DFT results

cubic diamond (C) by LDA → Voigt–Reuss–Hill shear modulus 539.4 GPa, E_VRH 1167 GPa, total-energy difference E − E_P63/mmc -11.60 meV per atom, Poisson's ratio (Hill) 0.082, Vickers hardness (empirical model) 81.45 GPa; vs observed: shear modulus = 535.7 GPa (diamond), Young's modulus = 1140 GPa (single crystal, GHz ultrasonic interferometry), Poisson's ratio = 0.07 (diamond, indenter), Vickers hardness = 10000 kgf/mm² (diamond, natural)
C1 Ge8 Si7 (Cm, #8), uniaxially strained by -0.8% along [001] by PET-OMat-S (machine-learned potential) → E_strained − E_unstrained 0.601 meV per atom, uniaxial normal stress (compression negative) -1.139 GPa
ordered Ge₀.₃Si₀.₇ (Imm2, #44) by rVV10 → calculated minimum direct energy gap 0.857 eV
Br2 H1 K1 Mg1 (Pmmm, #47) by PBE → calculated energy gap 4.1 eV
Si4 Ta1 Ti3 (Pmmm, #47) by optB88-vdW → electronic DOS in a window of about ±0.2 eV centered on the Fermi energy 0.578 states/eV per atom
ordered CdS₀.₅Se₀.₅ (P3m1, #156), external pressure of 2 GPa by PBEsol → cell length a 4.169 Å, c 6.812 Å, crystallographic density Dx 5.439 g/cm3, mean nearest-neighbour (NN) spacing 2.527 Å, smallest first-neighbour distance of selenium 2.587 Å, longest Se bond length in the first coordination shell 2.613 Å
O3 Rb2 Te1 (C2/m, #12) by HSE06@PBE → calculated energy gap 4.8 eV
ordered Sn₀.₄Ge₀.₂Si₀.₄ (Imm2, #44) by LDA → formation enthalpy 0.1 eV per atom
ordered Ge₀.₅Sn₀.₅Te₂, freestanding sheet by PBEsol → work function φ 5.0 eV
Mo1 Se1 Te1, freestanding sheet, +2.4% in-plane biaxial strain by Stillinger-Weber (force field) → E_strained − E_unstrained 13.62 meV per atom, mean in-plane 2D stress (positive = tensile) 2.525 N/m
wurtzite MgSe (P6₃mc, #186) by MACE-MPA-0 (machine-learned potential) → lowest ω_opt(Γ) (< 0 if imaginary) 59.31 cm^-1
Al1 Co4 Fe2 In1 (R3̄m, #166), +3.6% (0001) biaxial strain by PBEsol → maximum local spin moment 2.776 μB, E_strained − E_unstrained 34.58 meV per atom, avg. in-plane stress (+ = tension) 12.47 GPa
Hf1 Mo2 N3 (P6₃/mmc, #194), +3% (112̄0) biaxial strain, out-of-plane dimension fixed by r2SCAN+rVV10 → electronic DOS in a window of about ±0.4 eV centered on the Fermi energy 0.357 states/eV per atom
HfVSe2Te2, sheet by HSE06 → maximum local spin moment 1.872 μB
Na3SbSeS3 (R3m), -0.75% biaxial strain in the (0001) plane by HSE06@PBE → calculated minimum direct energy gap 2.819 eV
La1 Ru6 Si4 Y1 (Pmmm, #47), -3% (010) biaxial strain by PET-OMat-S (machine-learned potential) → E_strained − E_unstrained 27.41 meV per atom, avg. in-plane stress (+ = tension) -9.341 GPa